Task: estimate the r2SCAN+rVV10 result for tetragonal WO3 [#99].
Answer: magnetic moment per atom 0.00 μB per atom

Task: estimate the DFT-PBE result for trigonal W2Si2N5 [#156].
Answer: magnetic moment per atom 0.00 μB per atom

Q: What does DFT-PBE give for daubréelite (FeCr2S4)?
A: The atomic volume is 17.3 Å3/atom.
As measured, FeCr2S4 (Fd-3m) has a volume of 17.83 Å³/atom (diffraction).

Task: estimate the DFT-HSE06 result for orthorhombic AlF3 [#65].
Answer: calculated band-gap energy 10.02 eV
Measurements on AlF3 (R-3c) find a band gap of 11.0 eV (approximate value).